B3PW91 predicts that S incorporated on the Se sublattice (S$_{Se}$) (3-fold site) in ZrIn$_{2}$Se$_{3}$ (P2$_{1}$/m) (1-in-12 replacement) has a calculated widest gap in the density of states around E$_{F}$ of 0.689 eV and a calculated energy gap between occupied and unoccupied states of 0.689 eV.
DFT-r2SCAN predicts that a neutral O vacancy (next to 2 Ta) in K4Ta3BiO12 (Im-3m) (40-atom cell) (remark: doubtful: the cell's symmetry or starting geometry may have kept it from a lower structure) has a calculated widest gap in the density of states around E$_{F}$ of 1.262 eV and a calculated energy gap between occupied and unoccupied states of 0.000 eV.
DFT-HSE06 predicts that Ge substituting for Ga (site 2 of 2) in In2GaN3 (R3) (1 in 8) has a calculated widest gap in the density of states around E$_{F}$ of 1.025 eV and a calculated energy gap between occupied and unoccupied states of 0.000 eV.
DFT-HSE06 gives Al incorporated on the Pb sublattice (Al$_{Pb}$) (8-fold site) in Pb$_{2}$Cd$_{2}$RbCs$_{3}$ (Pm) (1-in-8 replacement) a calculated widest gap in the density of states around E$_{F}$ of 0.567 eV, a calculated energy gap between occupied and unoccupied states of 0.567 eV, a net spin magnetization integrated over the cell of 1 Bohr magnetons and a maximum atom-resolved spin moment of 0.078 Bohr magnetons.
DD-RSH-CAM predicts that a neutral Se monovacancy (V$_{Se}$) in chromium selenide bromide (CrSeBr) (P3m1) (supercell size: 27 atoms) has a calculated widest gap in the density of states around E$_{F}$ of 1.772 eV, a calculated energy gap between occupied and unoccupied states of 0.000 eV, a net spin magnetization integrated over the cell of 29 Bohr magnetons and a maximum atom-resolved spin moment of 3.699 Bohr magnetons.
LDA+U gives η-uranyl oxide a calculated widest gap in the density of states around E$_{F}$ of 2.671 eV and a calculated energy gap between occupied and unoccupied states of 2.671 eV. In the lab, UO3 (Pm-3m) shows a band gap of 2.17 eV (experimental value quoted from Idriss).
DD-PBE0 predicts that Ga incorporated on the Sn sublattice (Ga$_{Sn}$) (site 1 of 2) in Sn$_{3}$Ca$_{2}$O$_{8}$ (C2/m) (1-in-6 replacement) has a calculated widest gap in the density of states around E$_{F}$ of 3.737 eV, a calculated energy gap between occupied and unoccupied states of 1.244 eV, a net spin magnetization integrated over the cell of 1 Bohr magnetons and a maximum atom-resolved spin moment of 0.236 Bohr magnetons.
DD-RSH-CAM predicts that beta-indium(II) selenide has a calculated widest gap in the density of states around E$_{F}$ of 1.569 eV and a calculated energy gap between occupied and unoccupied states of 1.569 eV. Experimentally, it has a band gap of 1.27 eV (300 K, optical absorption).
DFT-HSE06 predicts that a neutral N monovacancy (V$_{N}$) (site 3 of 4) in ordered Sc$_{0.625}$In$_{0.375}$N (Pmmm) (supercell size: 32 atoms) has a calculated widest gap in the density of states around E$_{F}$ of 1.106 eV and a calculated energy gap between occupied and unoccupied states of 0.000 eV.
DD-RSH-CAM predicts that GaIn$_{3}$SeS$_{3}$ (Pm) has a calculated widest gap in the density of states around E$_{F}$ of 2.651 eV and a calculated energy gap between occupied and unoccupied states of 2.651 eV.
DFT-HSE06 gives As incorporated on the P sublattice (As$_{P}$) in CuAg$_{2}$PSe$_{4}$ (I$\bar{4}$) (1-in-5 replacement) a calculated widest gap in the density of states around E$_{F}$ of 1.036 eV and a calculated energy gap between occupied and unoccupied states of 1.036 eV.
HISS predicts that pyrochlore gadolinium zirconate has a calculated widest gap in the density of states around E$_{F}$ of 5.476 eV, a calculated energy gap between occupied and unoccupied states of 5.476 eV and a maximum atom-resolved spin moment of 6.931 Bohr magnetons.
DFT-HSE06 gives β-boric oxide (Cmc2$_{1}$) a calculated widest gap in the density of states around E$_{F}$ of 10.63 eV and a calculated energy gap between occupied and unoccupied states of 10.63 eV. Experiment gives B2O3 (α, hexagonal, P3121) a band gap of 9.0 eV.
HISS predicts that a neutral Te monovacancy (V$_{Te}$) (site 1 of 5) in Hg$_{5}$CdSeTe$_{5}$ (P1) (supercell size: 24 atoms) has a calculated widest gap in the density of states around E$_{F}$ of 0.642 eV and a calculated energy gap between occupied and unoccupied states of 0.642 eV.
HISS gives Sr incorporated on the La sublattice (Sr$_{La}$) in LaNaS$_{2}$O$_{8}$ (P$\bar{1}$) (1-in-4 replacement) a calculated widest gap in the density of states around E$_{F}$ of 8.269 eV, a calculated energy gap between occupied and unoccupied states of 0.048 eV, a net spin magnetization integrated over the cell of 1 Bohr magnetons and a maximum atom-resolved spin moment of 0.125 Bohr magnetons.
RS-DDH predicts that CaPS$_{3}$ (R$\bar{3}$) has a calculated widest gap in the density of states around E$_{F}$ of 4.381 eV and a calculated energy gap between occupied and unoccupied states of 4.381 eV.
DFT-HSE06 predicts that Br substituting for Cl (site 5 of 5) in Li4CuCl5 (R3m) (6.67% Br) has a calculated widest gap in the density of states around E$_{F}$ of 3.671 eV and a calculated energy gap between occupied and unoccupied states of 3.671 eV.
M06 predicts that a neutral Te monovacancy (V$_{Te}$) (site 2 of 2) in MoSeTe (P$\bar{3}$m1) (supercell size: 36 atoms) has a calculated widest gap in the density of states around E$_{F}$ of 1.149 eV and a calculated energy gap between occupied and unoccupied states of 1.149 eV.
DFT-HSE06 gives P incorporated on the Se sublattice (P$_{Se}$) in BiKSeTe (R3m) (1-in-7 replacement) (remark: doubtful: the moment doesn't fit the electron count, so bands are partly filled on this k-mesh) a calculated widest gap in the density of states around E$_{F}$ of 1.494 eV, a calculated energy gap between occupied and unoccupied states of 0.000 eV, a net spin magnetization integrated over the cell of 0.504 Bohr magnetons and a maximum atom-resolved spin moment of 0.153 Bohr magnetons.
DFT-HSE06 gives Si incorporated on the As sublattice (Si$_{As}$) (site 1 of 3) in AlGa$_{2}$In$_{3}$As$_{6}$ (P1) (1-in-18 replacement) a calculated widest gap in the density of states around E$_{F}$ of 0.788 eV and a calculated energy gap between occupied and unoccupied states of 0.000 eV.
DFT-HSE06 gives HgZnSe2 (P-4m2) a calculated widest gap in the density of states around E$_{F}$ of 0.870 eV and a calculated energy gap between occupied and unoccupied states of 0.870 eV.
DFT-HSE06 gives neutral antisite In on the Te sublattice (In$_{Te}$) (next to 2 In, 1 La and 3 Sr) in InLaSr$_{2}$Te$_{4}$ (P2/m) (supercell size: 32 atoms) (remark: doubtful) a calculated widest gap in the density of states around E$_{F}$ of 0.394 eV.
DFT-PBEsol gives V5O12 (P1) a calculated widest gap in the density of states around E$_{F}$ of 1.606 eV and a calculated energy gap between occupied and unoccupied states of 0.122 eV.
r²SCAN+rVV10 gives Be incorporated on the Si sublattice (Be$_{Si}$) in zirconium(IV) silicate (ZrSiO$_{4}$) (I4$_{1}$/amd) (25% Be-doped) a calculated widest gap in the density of states around E$_{F}$ of 4.596 eV and a calculated energy gap between occupied and unoccupied states of 0.000 eV. Measurements on undoped ZrSiO4 (body-centred tetragonal, I41/amd) find a band gap of 6.5 eV (approximate experimental value).